| compound | symmetry | case | functional | remark | electrical resistivity at 300 K [μΩ·cm] | experimental value |
|---|---|---|---|---|---|---|
| ordered Ba$_{0.75}$Sr$_{0.25}$ | Pmm2 | - | DFT (PBEsol) | doubtful | 111 | - |
| tungsten niobium silicide (WNbSi$_4$) | P4/nmm | - | DFT (PBEsol) | - | 17 | - |
| Ti2NSb | P63/mmc | - | DFT (r2SCAN) | - | 20 | - |
| lutetium monosilicide | Cmcm | in the ScSi lattice | DFT (r2SCAN) | - | 16 | unstrained LuSi (Cmcm): resistivity 77 μΩ cm (298 K) |
| lanthanum nickel phosphide (LaNi$_2$P$_2$) | I4/mmm | 5 GPa | DFT (r2SCAN) | - | 24 | LaNi2P2 (I4/mmm) at ambient pressure: resistivity 152 μΩ cm (polycrystal, 300 K, four-probe ac) |
| intermetallic YZrAl$_6$ | P-6m2 | - | DFT (r2SCAN) | doubtful | 56 | - |
| molybdenum niobium nitride (MoNb$_5$N$_6$) | P-6m2 | - | DFT (r2SCAN) | - | 47 | - |
| intermetallic VW | Pm-3m | - | DFT (r2SCAN) | - | 8 | - |
| fluorite-type cobalt disilicide | Fm-3m | - | DFT (PBEsol) | - | 9 | resistivity 15 μΩ cm (fluorite, 298 K, approximate) |
| intermetallic CaScCu$_2$Ga$_2$ | P-3m1 | - | DFT (PBEsol) | - | 17 | - |
| intermetallic Cu$_3$Ni | P6$_3$/mmc | in the Cu$_3$Al lattice | DFT (r2SCAN) | - | 5 | unstrained Cu0.75Ni0.25 (alloy, Fm-3m): resistivity 30.6 μΩ cm (polycrystal, 293 K, annealed, nominal composition) |
| hafnium gallium aluminum nitride (Hf$_4$GaAlN$_2$) | P-6m2 | - | DFT (r2SCAN) | - | 23 | - |
| HfTaWMo | Cmm2 | on the lattice of TiTaWMo | DFT (PBEsol) | - | 12 | - |
| intermetallic Zr$_3$Au$_2$Ga | P4/mmm | - | DFT (r2SCAN) | - | 27 | - |
| intermetallic ScPt$_2$Sn | P6$_3$/mmc | - | DFT (r2SCAN) | - | 19 | - |
| Ti$_3$AsN$_2$ | P6$_3$/mmc | - | DFT (r2SCAN) | - | 45 | - |
| intermetallic Sc$_2$Ru$_4$ZnGa | P4/mmm | - | DFT (r2SCAN) | - | 43 | - |
| intermetallic YAg$_2$Al | P6$_3$/mmc | in the YPd$_2$Al lattice | DFT (r2SCAN) | - | 19 | - |
| Sr3Al | P4/mmm | - | DFT (r2SCAN) | - | 32 | - |
| intermetallic ZnScIrPt | F-43m | - | DFT (r2SCAN) | - | 11 | - |
| intermetallic MgCuPdAu | Pmmm | in the MgPtPdAu lattice | DFT (PBEsol) | - | 5 | - |
| Ta$_3$V$_2$CN$_4$ | P-6m2 | - | DFT (r2SCAN) | - | 40 | - |
| intermetallic Ca$_2$Al$_2$In | Immm | - | DFT (r2SCAN) | - | 28 | - |
| VTaCN | P-6m2 | - | DFT (PBEsol) | - | 20 | - |